Calculated properties

| compound | symmetry | system | method | remark | result | experimental value |
|---|---|---|---|---|---|---|
| RbBaAgVSe4 | I-4, #82 | - | r²SCAN | - | net magnetization 0.12 μ_B/atom | - |
| strontium lutetium iron oxide Sr2LuFeO6 | Fm-3m, #225 | - | HSE06 | not the ground state; without LO-TO splitting | highest-frequency Γ mode without LO–TO splitting 786 cm-1 | - |
| ferroelectric lithium metaniobate | - | -2% biaxial strain in the (0001) plane | PET-OMat-S (machine-learned potential) | - | elastic strain energy 5.695 meV/atom; mean in-plane stress σ∥ (positive = tensile) -4.358 GPa | - |
| Ag3Sc2InSe6 | C2/m | - | HSE06 | - | avg. distance from Sc to its 6 NNs 2.718 angstrom; avg. distance from In to its 6 NNs 2.749 angstrom | - |
| InGa2P3 | C222 | - | AM05 | - | calculated lowest direct band-gap energy E_dir 1.144 eV | - |
| Ge3SeS5 | R3, #146 | on the lattice of Pt3SeS5 | rVV10 | without LO-TO splitting | highest-frequency Γ mode without LO–TO splitting 312 cm-1 | - |
| barium yttrium zirconium oxide Ba2YZrO6 | C2/m, #12 | - | AM05+U | - | mean density of states in a window of roughly ±0.2 eV centred on EF 1.065 states/eV per atom | - |
| PbYAgS2Se | Cmcm, #63 | on the lattice of BaYAgS2Se | r²SCAN | without LO-TO splitting | highest-frequency Γ mode without LO–TO splitting 262 cm-1 | - |
| mercury lead iodide HgPb2I4 | C2/m, #12 | - | HSE06 | - | me* 0.36 m_e | - |
| barium hafnium arsenide BaHfAs2 | P6_3/mmc, #194 | - | HSE06 | - | elastic tensor component C33 135.9 GPa; elastic tensor component C44 53.54 GPa; Hill-averaged Poisson ratio 0.244; polycrystalline longitudinal sound velocity 4.123 km/s; S-wave velocity of the polycrystalline material 2.399 km/s; Debye temperature from elastic constants 266.4 K | - |
| magnesium mercury zinc selenide MgHg2Zn3Se6 | P3m1, #156 | - | PBEsol | - | lowest zone-centre optic mode frequency (negative when imaginary) 17.94 cm-1; average lattice thermal conductivity at 300 K 1.811 W m-1 K-1; lattice contribution to the thermal conductivity normal to the c axis at 300 K 2.281 W m-1 K-1; average κL at 300 K (isotopically pure) 1.847 W m-1 K-1 | - |
| TiSiC2 | P-4m2 | +1.6% uniaxial strain along [100] | PBEsol | - | lowest zone-centre optic mode frequency (negative when imaginary) 256.1 cm-1; average lattice thermal conductivity at 300 K 82.58 W m-1 K-1; lattice contribution to the thermal conductivity normal to the c axis at 300 K 98.52 W m-1 K-1; lattice thermal conductivity κL along c at 300 K 50.70 W m-1 K-1; average κL at 300 K (isotopically pure) 89.91 W m-1 K-1 | - |
| PdMg intermetallic | R-3m, #166 | - | OFR2 | - | volume 15.4 Å³ per atom | PdMg (Pm-3m): volume = 15.78 Å³/atom (diffraction) |
| MgLu2HfO6 | R-3 | - | r²SCAN | doubtful | hole conductivity effective mass (directional harmonic mean) 3.543 m_e | - |
| MoRuHg intermetallic | I4mm, #107 | - | HSE06 | without LO-TO splitting | highest-frequency Γ mode without LO–TO splitting 250 cm-1 | - |
| Sc3Zr3Ru3CuPt2 | Imm2 | - | r²SCAN | - | K0 161 GPa | - |
| Ge2BiGaTe5 | Cm | on the lattice of Ge2BiSbTe5 | LDA | - | calculated lowest direct band-gap energy E_dir 0.496 eV | - |
| TaIrSi | F-43m | -1.5% biaxial strain in the (001) plane | DD-r2SCANH | - | calculated bandgap energy 1.18 eV | - |
| La2Rh3Ni intermetallic | R-3m, #166 | - | HSE06 | - | elastic tensor component C33 219.3 GPa; elastic tensor component C44 33.49 GPa; Hill-averaged Poisson ratio 0.363; polycrystalline longitudinal sound velocity 4.392 km/s; S-wave velocity of the polycrystalline material 2.035 km/s; Debye temperature from elastic constants 261.1 K | - |
| TiTaNb intermetallic | P3m1, #156 | - | PBEsol | - | elastic tensor component C13 120.7 GPa; elastic tensor component C33 266.9 GPa; elastic tensor component C44 48.92 GPa; isotropically averaged Drude plasma energy 5.311 eV; Drude ħω_p (ab-plane component) 4.769 eV; ħω_p,c 6.256 eV | - |
| 15R-carborundum | - | +1.6% uniaxial strain along [11-20] | revPBE0 | - | calculated bandgap energy 3.43 eV | unstrained SiC (15R, R3m): band gap = 3.02 eV (0 K) |
| francium potassium fluoride FrK2F3 | P-3m1, #164 | +2.4% uniaxial strain along [0001] | r²SCAN | - | lowest zone-centre optic mode frequency (negative when imaginary) 50.71 cm-1; ε∞ (isotropic average) 2.171; directionally averaged long-wavelength refractive index 1.473; optical birefringence (extraordinary minus ordinary) -0.032 | - |
| gallium aluminum phosphide GaAl2P3 | P3m1, #156 | -3.6% biaxial strain in the (0001) plane, other dimensions held | GFN1-xTB (tight binding) | - | elastic strain energy 32.40 meV/atom; mean in-plane stress σ∥ (positive = tensile) -7.377 GPa | - |
| zirconium molybdenum sulfide ZrMoS4 | Pm, #6 | +3% biaxial strain in the (001) plane, other dimensions held | r2SCAN+D3(BJ) | - | average distance from each atom to its closest neighbor 2.471 angstrom; distance from molybdenum to the closest atom in its first coordination shell 2.449 angstrom; maximum first-shell bond length around molybdenum 2.470 angstrom | - |